First-principles data

Formula  Symmetry  Case  Method  Remark  Result  experiment
NbAuAl  P-6m2, #187  in the HfAuAl lattice  PBEsol+DMFT  -  maximum long-time d-shell magnetic moment in the paramagnetic phase 0.227 μB; largest instantaneous d-shell moment m_inst 1.824 μB; quasiparticle mass renormalisation 1.198  -
Ta3Nb  Cmcm, #63  -  DFT-r2SCAN  -  near-Fermi-level density of states (DOS, window half-width ≈ 0.2 eV) 1.250 states/eV per atom  -
In4AlP5  Imm2, #44  in the In4AlAs5 lattice  DFT-HSE06  -  calculated band gap 1.16 eV  Al0.2In0.8P (P63mc): band gap = 1.8 eV (nanostructure, 300 K, broad cathodoluminescence peak assigned to the shell)
LiNbOsGe  F-43m, #216  -  DFT-PBEsol  -  calculated minimum direct band gap 1.468 eV  -
Cs2SnZn2Te4  C2/m, #12  -  HISS  doubtful  electron effective mass 0.29 m_0  -
NaBrF2  P6_3/mmc, #194  pressurized to 12 GPa  DFT-HSE06  -  V/N 14.5 Å³/atom  -
HgSn4S5  R-3m  on the lattice of PbSn4S5  DFT-r2SCAN  -  minimum optical phonon frequency ω_min at the Γ point (imaginary modes negative) -81.90 1/cm  -
BaPbTi2O6  Pmm2, #25  -  MACE-MPA-0 (machine-learned potential)  -  V/N 13.9 Å³/atom  -